Simulation summary

DFT-HSE06 run on Sc₅Bi(010) surface (Cmmm, #65), slab thickness = 13.9 Å finished: work function = 3.6 eV
DFT (LDA) run on Cu₇Al₃(100) surface (C2/m, #12), slab thickness = 19.2 Å (remark: doubtful: it includes the strain energy of another functional's geometry) finished: surface energy = 1.9 J/m²
GLLB-SC run on GaB₃N₃P (P3m1, #156) finished: hole mass (harmonic mean over directions) = 0.353 m_e
MACE-MPA-0 (machine-learned potential) run on Mn₃Si₄ (I4/mmm, #139) finished: lowest optical phonon at the zone centre (negative if imaginary) = 73.51 cm⁻¹
r²SCAN+D3(BJ) run on Sn₂WMo₂S₁₀ (Cm, #8), ultrathin sheet, 2 monolayers finished: electron affinity = 5.5 eV
r²SCAN+SOC run on MoPd₇(100) surface (I4/mmm, #139), slab thickness = 9.7 Å finished: work function = 4.8 eV
HSE06+D3 run on BiSbSeTe₂ (P2/m, #10) finished: mean distance from Sb to its 6 nearest neighbours = 2.997 Å, mean distance from Bi to its 6 nearest neighbours = 3.040 Å
DFT-HSE06 run on PtPdAgAl (P4mm, #99), neutral Pd antisite on the Al site, supercell of 32 atoms finished: density of states within about 0.4 eV of the Fermi level = 0.213 states/eV per atom
DFT-HSE06 run on TiSnS3Se, sheet (remark: doubtful) finished: electron affinity = 6.2 eV
r²SCAN+SOC run on Ti₂PtCuAl₂(112̄0) surface (P6̄m2, #187), slab thickness = 4.3 Å finished: work function = 4.7 eV
r²SCAN+D3(BJ) run on GaAlBAs3 (Imm2), (100) surface, 5.6 Å film finished: surface energy = 1.0 J/m²
DFT-r2SCAN run on W₃Ni₂N (P4₁32, #213) finished: lattice constant a = 6.625 Å [expt.: a = 6.663 Å (powder X-ray diffraction)]
PET-OMat-S (machine-learned potential) run on Hf₂CSb(112̄0) surface (P6₃/mmc, #194), slab thickness = 6.8 Å finished: surface energy = 1.7 J/m²
DFT-PBEsol run on cooperite (platinum(II) sulfide), Sn at the Pt position, 1 in every 16 substituted finished: computed gap between filled and empty levels = 0.000 eV
DFT-HSE06 run on Nb2VC2 (C2/m), (001) surface, 22.1 Å film finished: density of states within about 0.2 eV of the Fermi level = 0.335 states/eV per atom
DFT-HSE06 run on Ge15Si (Cm), neutral Si-on-Ge antisite (site 14 of 15), 64-atom cell, Ge-rich (remark: doubtful: it includes the strain energy of another functional's geometry) finished: defect formation energy = -0.2 eV